First-principles data

Compound, Space group, Case, observed, Functional, Calculated lowest direct bandgap [eV]
ordered Mg0.25Zn0.75O, Cm, "(100) biaxial strain, ε = -1.2%", "Mg0.25Zn0.75O (alloy, wurtzite, P63mc): band gap = 3.8 eV (film, 300 K, optical absorption)", DFT (LDA), 1.275